Calculated properties

PBE0@PBE predicts that GaP has a computed smallest direct gap of 3.438 eV. As measured, it has a smallest direct gap of 2.78 eV (E0 end point of the alloy series).

MACE-MPA-0 (machine-learned potential) gives tetragonal Pb2SSe (P4/mmm, #123) (+1% uniaxial strain along [001]) an energy relative to the unstrained cell of 0.864 meV/atom and a uniaxial stress, positive in tension of 0.941 GPa.

GGA-PBEsol predicts that Tl3Cu5O4 (C2) has a volume of 17.4 Å³ per atom.

rSCAN predicts that monoclinic Hf2N2O (C2/c, #15) (remark: doubtful) has a hole mass (harmonic mean over directions) of 0.752 m_e.

PBEsol+D3 predicts that defect chalcopyrite CdAl2S4 (I-4, #82) has a computed smallest direct gap of 2.897 eV. In experiments on it, the band gap is 4.2 eV (tetragonal, approximate).

AM05 gives LiCo7O8 (R-3m) a largest spin moment on one atom of 2.470 μB.

GGA-PBEsol gives a free-standing 2D crystal of ZrSSe (+1% biaxial strain in its plane) (remark: without LO-TO splitting) a top optical phonon of 313 cm⁻¹.

PET-MAD-S 1.6 (machine-learned potential) gives HfWC2 (P4/mmm) (on the lattice of HfTaC2) a shear modulus (Hill average) of 140.4 GPa, a Young's modulus (Hill average) of 349.5 GPa, an elastic constant C11 of 399.6 GPa, an elastic constant C12 of 192.6 GPa, an elastic constant C13 of 89.00 GPa and an elastic constant C33 of 509.2 GPa.

PET-OMAD-S (machine-learned potential) gives orthorhombic SnSi3Ge4 (Amm2, #38) (+2.4% biaxial strain in the (001) plane) a volume of 23.4 Å³ per atom.

GFN1-xTB (tight binding) predicts that GeSi5N8 (I-4) (+3% biaxial strain in the (001) plane) has a computed band gap of 3.40 eV.

LDA gives trigonal Mg2SiO4 (P-3m1, #164) (+2% uniaxial strain along [0001], other dimensions held) a hole mass (harmonic mean over directions) of 3.459 m_e, an energy relative to the unstrained cell of 4.304 meV/atom and a uniaxial stress, positive in tension of 7.184 GPa.

MACE-MPA-0 (machine-learned potential) gives quartz-type BPO4 (P3121) a volume of 10.0 Å³ per atom. In the lab, it shows a volume of 9.48 Å³/atom (diffraction).

PET-OMat-S (machine-learned potential) predicts that monoclinic TiW2Ta2 (Cm, #8) (-2.4% uniaxial strain along [001]) has a volume of 16.9 Å³ per atom.

GGA-PBE predicts that rhombohedral CdS (R3m, #160) (started as R3m (form 1)) has a lattice constant a of 4.198 Å, a lattice constant c of 71.84 Å, a density of 4.595 g/cm³, a mean distance to the nearest neighbour of 2.568 Å and a shortest distance from Cd to another atom of 2.567 Å. When CdS (phase not stated) is measured, the density is 4.82 g/cm³ (single crystal, hexagonal, class 6mm).

HSE gives orthorhombic InGa2AlSb4 (Pmm2, #25) a computed band gap of 0.74 eV.

LDA gives tetragonal In2SbAs (P-4m2, #115) (+1% biaxial strain in the (001) plane) a volume of 30.9 Å³ per atom.

LDA gives cubic VMn2Si (Fm-3m, #225) a density of states within about 0.2 eV of the Fermi level of 0.834 states/eV per atom, a mean Fermi velocity of 2.471 10⁵ m/s and a largest spin moment on one atom of 0.001 μB.

r²SCAN predicts that monoclinic OsFeSb3As (Pm, #6) (-1.5% uniaxial strain along [010]) has a computed band gap of 0.00 eV.

GW (G₀W₀@PBEsol) gives monoclinic BaTiO2S (Pm, #6) a computed band gap of 3.44 eV.

GGA-PBE gives Ba2TiNbS6 (P-3m1) (-1.6% uniaxial strain along [1-100]) (remark: doubtful) a density of states within about 0.2 eV of the Fermi level of 0.109 states/eV per atom.

GGA-PBEsol gives trigonal InGaAl4N6 (P3m1, #156) (+2.4% biaxial strain in the (11-20) plane) a lattice constant a of 3.232 Å, a lattice constant c of 15.94 Å, a density of 4.421 g/cm³, a mean distance to the nearest neighbour of 1.938 Å, a shortest distance from Al to its first shell of neighbours of 1.902 Å and a longest distance from Al to its first shell of neighbours of 1.960 Å.

GGA-PBE gives trigonal LiNbO3 an energy of formation of -2.62 eV per atom. Experiment gives LiNbO3 (R3c) a formation enthalpy of -1342 kJ/mol (rhombohedral, powder, 298 K, oxide melt solution calorimetry with thermochemical cycle).

EAM (force field) gives rhombohedral Ag2Co3 (R-3m, #166) a lowest optical phonon at the zone centre (negative if imaginary) of 57.25 cm⁻¹.

GGA-PBEsol predicts that trigonal CsRbZrF6 (P-3m1, #164) (+1.5% uniaxial strain along [1-100]) has a mean electron mass of 3.02 electron masses.